1. CdIn2SiN4 [I-42m], at p = 5 GPa: AM05 theoretical smallest direct gap 0.978 eV
2. Sr2AlO3H [I4mm], at p = 6 GPa: v2-sregTM theoretical smallest direct gap 4.459 eV
3. Mg4Sn3GeN8 [P1]: HSE06 hybrid DFT theoretical smallest direct gap 2.676 eV
4. CsHO [Cmc21], on the lattice of RbHO: evGW0@r²SCAN theoretical smallest direct gap 6.210 eV
5. Ag4Zn2Si2Se3S5 [P1]: evGW@r²SCAN theoretical smallest direct gap 2.892 eV
6. CdZn5SSe5 [Cm], shear strain of +1.2% between the [001] and [010] directions: HSE06 hybrid DFT theoretical smallest direct gap 2.384 eV
7. Sr2PtSe [R-3m], same cell size and shape as Ba2PtSe: HSE12s theoretical smallest direct gap 1.832 eV
8. MoSnO4 [P213]: HSE06 hybrid DFT theoretical smallest direct gap 3.970 eV
9. CsKLi2ZrTe4 [P2]: DD-RSH-CAM theoretical smallest direct gap 3.117 eV
10. Al3NPAs [Imm2], under biaxial strain of -2% in the (001) plane: PBEsol0 theoretical smallest direct gap 1.535 eV
11. K2PtS2 [Immm]: r²SCAN+SOC theoretical smallest direct gap 2.054 eV
12. Tl3Ga3SeS2Te3 [P1]: HSE12 (remark: doubtful) theoretical smallest direct gap 1.226 eV
13. SiO2 [I4/m]: DD-r²SCANH theoretical smallest direct gap 10.93 eV; vs lab value: SiO2 (P42/mnm): optical gap = 8.75 eV (single crystal, 290 K, optical absorption threshold)
14. MgTiF6 [Fm-3m]: DD-RSH-CAM theoretical smallest direct gap 11.54 eV
15. Li3PS3 [R3m]: HSE06 hybrid DFT theoretical smallest direct gap 3.774 eV
16. 2H-WS2, at p = 4 GPa: r²SCAN+D3(BJ) theoretical smallest direct gap 1.972 eV; vs lab value: WS2 (P63/mmc) at ambient pressure: smallest direct gap = 1.98 eV (300 K, A exciton transition energy, exciton binding not added)
17. GeSi5 [Imm2], +3% axial strain in the [001] direction: WC theoretical smallest direct gap 1.034 eV
18. RbScTe2 [R-3m], -0.5% axial strain in the [1-100] direction: DD-RSH-CAM+SOC theoretical smallest direct gap 2.313 eV
19. Ag8SF6 [R-3], under biaxial strain of +1% in the (10-10) plane: HSE06 hybrid DFT theoretical smallest direct gap 1.298 eV
20. SrSi4O9 [C2]: mTASK theoretical smallest direct gap 8.211 eV
21. Na2AgBi [Cmcm]: DFT (PBEsol) theoretical smallest direct gap 0.529 eV
22. rhombohedral BN, under biaxial strain of -0.75% in the (0001) plane: HSE06 hybrid DFT theoretical smallest direct gap 6.180 eV; vs lab value: BN (hexagonal (layered), P63/mmc): smallest direct gap = 6.42 eV (film, 300 K, photocurrent excitation spectroscopy)
23. Li3N [Pm-3m], +1.5% axial strain in the [001] direction: HSE06 hybrid DFT theoretical smallest direct gap 2.516 eV
24. hexagonal LiIO3, under biaxial strain of +1.6% in the (0001) plane: M06-2X theoretical smallest direct gap 8.539 eV
25. Al2SSe2 [Cc], same cell size and shape as Ga2SSe2: HSE06 hybrid DFT theoretical smallest direct gap 3.681 eV
26. B1 CaO, under biaxial strain of +0.8% in the (111) plane: r2SCAN meta-GGA theoretical smallest direct gap 4.558 eV; vs lab value: unstrained CaO (NaCl type, Fm-3m): smallest direct gap = 6.88 eV (single crystal, 2 K, direct gap at X point)
27. Zr3N4 [R-3m], under biaxial strain of -1.6% in the (0001) plane: HSE06 hybrid DFT theoretical smallest direct gap 2.179 eV; vs lab value: unstrained Zr3N4 (cubic Th3P4 type, I-43d): band gap = 1.6 eV (direct; spectroscopy combined with theory, soft X-ray spectroscopy)
28. RbAgS [P63/mmc]: WC theoretical smallest direct gap 0.235 eV
29. BaCa2O3 [Immm]: DFT-LDA theoretical smallest direct gap 2.135 eV
30. Mg3BN3 [P63/m]: HSE06 hybrid DFT theoretical smallest direct gap 3.807 eV
31. LuMoO4Cl [P-1]: DSH+SOC theoretical smallest direct gap 5.735 eV
32. Cs2Te5 [C2/m]: HSE06 hybrid DFT theoretical smallest direct gap 1.329 eV